With PBE, we obtain for tetragonal TaGa3 (space group I4/mmm) a density of states within about 0.4 eV of the Fermi level of 0.258 states/eV per atom. Calculations on the (10-10) face of NiAs-type SnCu (thickness t = 14.1 Å) with LDA yield a surface energy of 1.1 J/m2. With WC, we obtain for the (001) face of monoclinic MgPt2Al (space group P21) (thickness t = 14.9 Å) (remark: doubtful) a density of states within about 0.2 eV of the Fermi level of 0.338 states/eV per atom. With PBEsol, we obtain for the (001) face of orthorhombic ordered Zr0.2Ti0.8N (space group Immm) (thickness t = 7.6 Å) a surface energy of 3.0 J/m2. With PBEsol, we obtain for the (10-10) face of hexagonal PtVSi (space group P63/mmc) (thickness t = 14.6 Å) a mean distance to the nearest neighbour of 2.399 Å, a distance between the film's outermost nuclei of 13.33 Å and a shortest distance between two atoms of 2.323 Å. Calculations on marcasite-type ruthenium diantimonide (space group Pnnm) with PW91 yield a computed band gap of 0.0 eV. Measurements on RuSb2 (Pnnm) find a band gap of 0.29 eV (marcasite, single crystal, electrical resistivity). Calculations on the (010) face of orthorhombic Ga2AlPAs2 (space group Imm2) (thickness t = 6.0 Å) with HSE06@PBE yield a computed smallest direct gap of 1.436 eV. With RPBE, we obtain for the (110) face of stishovite (silica) (space group P42/mnm) (thickness t = 6.0 Å) (remark: doubtful: it includes the strain energy of another functional's geometry) a surface energy of 0.5 J/m2. Experimentally, SiO2 (phase not stated) has a mean surface energy of 0.287 J/m². Calculations on an isolated sheet of Ga6TeSe2S3 with PBEsol (remark: doubtful) yield an electron affinity of 4.2 eV. With PW91, we obtain for a slab cut parallel to the (010) plane of Ga2AlAsSb2 (approximately 9 Å in thickness, {100}-oriented with respect to the parent tetragonal axes) an ionization energy of 4.7 eV. Calculations on a sheet of beta-InSe (space group P63/mmc) (1 layer) with r²SCAN yield a computed smallest direct gap of 2.166 eV. As measured, InSe (P63/mmc) has a band gap of 1.34 eV (as the energy of the lowest free exciton, at 17 K, by optical absorption, on a single crystal). Calculations on the (100) face of orthorhombic ordered W0.25Mo0.75C (space group Imm2) (thickness t = 4.3 Å) with MACE-MPA-0 (machine-learned potential) yield a surface energy of 3.3 J/m2.